DFT results

[PBE] TiO2 (P42/nmc), at 2 GPa: lattice constant a = 3.387 Å, lattice constant c = 5.244 Å, density = 4.410 g/cm³, mean distance to the nearest neighbour = 1.895 Å, mean distance from the Ti site to its 4 nearest neighbours = 1.895 Å; vs experiment: TiO2 (phase not stated) at ambient pressure: density = 4.25 g/cm³ (theoretical density)
[PBEsol] nickel (No. 225): density of states within about 0.2 eV of the Fermi level = 1.648 states/eV per atom, mean Fermi velocity = 2.845 10⁵ m/s, spin polarisation near the Fermi level = -79.27 %, shear modulus (Hill average) = 105.9 GPa, elastic constant C12 = 184.7 GPa, elastic constant C44 = 147.9 GPa; vs experiment: shear modulus = 76 GPa (electroformed), C12 = 153 GPa (298 K), C44 = 118.5 GPa (298 K)
[r²SCAN] Zr2Nb3C2N3 (I4mm), -3% biaxial strain in the (100) plane: density of states within about 0.2 eV of the Fermi level = 0.372 states/eV per atom, energy relative to the unstrained cell = 35.55 meV/atom, mean in-plane stress, positive in tension = -16.80 GPa
[PBEsol] rhombohedral BiAlO3, under 2.5 GPa: volume = 11 Å³ per atom
[r²SCAN+rVV10] cobalt nickel silicide Co3NiSi8 (No. 221): volume = 13 Å³ per atom
[PBE] zirconium niobium carbide Zr7NbC4 (No. 160): density of states within about 0.4 eV of the Fermi level = 0.477 states/eV per atom
[optB86b-vdW] chromium oxybromide, sheet, biaxially strained in plane by -1.5%: electron affinity = 4.6 eV
[LDA (VWN)] Co-Pd compound Co3Pd (No. 12), FM ordering: density of states within about 0.2 eV of the Fermi level = 1.004 states/eV per atom, mean Fermi velocity = 2.989 10⁵ m/s, spin polarisation near the Fermi level = -71.36 %, largest spin moment on one atom = 1.731 μB
[r²SCAN] WHfCSi (No. 160), lattice fixed to that of WTiCSi: density of states within about 0.2 eV of the Fermi level = 0.477 states/eV per atom, mean Fermi velocity = 4.270 10⁵ m/s
[PBEsol] lithium strontium gallium telluride Li3SrGaTe4 (No. 215): hole mass (harmonic mean over directions) = 0.832 m_e, shear modulus (Hill average) = 9.51 GPa, Young's modulus (Hill average) = 25.95 GPa, elastic constant C11 = 47.53 GPa, elastic constant C12 = 24.02 GPa
[PBE+U] calcium cobalt manganese oxide CaCoMnO4 (No. 62): magnetic moment = 0.0 μB per atom
[HSE03] lithium gallium sulfide (No. 156): calculated smallest direct gap = 1.492 eV; vs experiment: LiGaS2 (orthorhombic Pna21): band gap = 4.15 eV (single crystal, optical absorption)
[PBE] Al2NP (No. 156), biaxially strained by +2% in the (11-20) plane: calculated band gap = 0.0 eV
[PBEsol] platinum palladium tin silicide PtPdSnSi (No. 26), (010) biaxial strain, ε∥ = -1.5%, ε⊥ = 0: density of states within about 0.2 eV of the Fermi level = 0.243 states/eV per atom, energy relative to the unstrained cell = 7.808 meV/atom, mean in-plane stress, positive in tension = -5.074 GPa
[r²SCAN] Ga3PAs2 (No. 8), Cm site ordering: formation energy = -0.5 eV per atom
[PBEsol] thorium antimonide Th5Sb3 (No. 193): formation energy = -0.7 eV per atom
[PBE] ordered Ba0.5Sr0.5TiO3 (No. 123): calculated band gap = 1.7 eV; vs experiment: Ba0.5Sr0.5TiO3 (alloy, Pm-3m): optical gap = 3.05 eV (film, spin-coated at 5500 rpm on Si(100), annealed 850 C, reflectance Tauc plot)
[SevenNet-l3i5 (machine-learned potential)] ordered Ga0.4Al0.6N (No. 160): shear modulus (Hill average) = 102.6 GPa, Young's modulus (Hill average) = 259.8 GPa, elastic constant C11 = 359.4 GPa, elastic constant C12 = 114.9 GPa, elastic constant C13 = 81.00 GPa, elastic constant C33 = 389.4 GPa
[PBE+D3(BJ)] NbMoSe3Te (No. 156): density of states within about 0.2 eV of the Fermi level = 0.474 states/eV per atom
[r²SCAN] K2SnBr6 (P21/c), -1.5% biaxial strain in the (001) plane: volume = 33 Å³ per atom
[PBE] Zr7N4O8 (No. 2): formation energy = -2.8 eV per atom
[PBE] Mo-Pt-Ag compound Mo2PtAg (No. 25): longest distance from Pt to its first shell of neighbours = 2.922 Å
[PBEsol] CeIr3B2 (P6/mmm): spin polarisation near the Fermi level = 42.11 %, largest spin moment on one atom = 0.455 μB
[WC] antiperovskite Co3GaN: volume = 10 Å³ per atom